{"formula": "Co3 Ge1 Ni1 Si3", "sg": "R3", "xc": "PBE", "V/N [Å³/atom]": 11}
{"formula": "double perovskite Cs2AgInF6", "sg": "Fm-3m", "case": "+1.5% uniaxial strain along [001]", "xc": "MACE-MPA-0 (machine-learned potential)", "V/N [Å³/atom]": 20}
{"formula": "2H-PbI2", "sg": "P-3m1", "xc": "PET-OMat-S+D3(BJ) (machine-learned potential)", "V/N [Å³/atom]": 42, "experiment": "volume 41.79 Å³/atom (diffraction)"}
{"formula": "GaSbBN3", "sg": "P3m1", "xc": "PET-OMAD-S (machine-learned potential)", "V/N [Å³/atom]": 11}
{"formula": "Cd1 La1 Li1 P2", "sg": "Pmmm", "case": "at 5 GPa", "xc": "SevenNet-0 (machine-learned potential)", "V/N [Å³/atom]": 19}
{"formula": "Ni1 O1", "sg": "Fm-3m", "xc": "PBE", "remark": "not the ground state; doubtful", "V/N [Å³/atom]": 9, "experiment": "volume 9.11 Å³/atom (diffraction)"}
{"formula": "ordered Cd0.5Hg0.5Cl2", "sg": "P-4m2", "xc": "PET-OMat-S+D3(BJ) (machine-learned potential)", "V/N [Å³/atom]": 26}
{"formula": "Li4Co3OF8", "sg": "Cm", "xc": "SevenNet-0 (machine-learned potential)", "V/N [Å³/atom]": 10}
{"formula": "Mo3 Se8 V1", "sg": "Imm2", "xc": "GFN1-xTB (tight binding)", "remark": "doubtful: it relaxed to a cell whose proportions differ from the given one's by over 8%", "V/N [Å³/atom]": 19}
{"formula": "TaVC", "sg": "P-3m1", "xc": "r2SCAN", "V/N [Å³/atom]": 12}
{"formula": "BaCaSn2O6", "sg": "P4/mmm", "xc": "r2SCAN", "V/N [Å³/atom]": 14}
{"formula": "Au3 In1", "sg": "Pmmn", "xc": "PET-MAD-S 1.6 (machine-learned potential)", "V/N [Å³/atom]": 19, "experiment": "volume 17.98 Å³/atom (diffraction)"}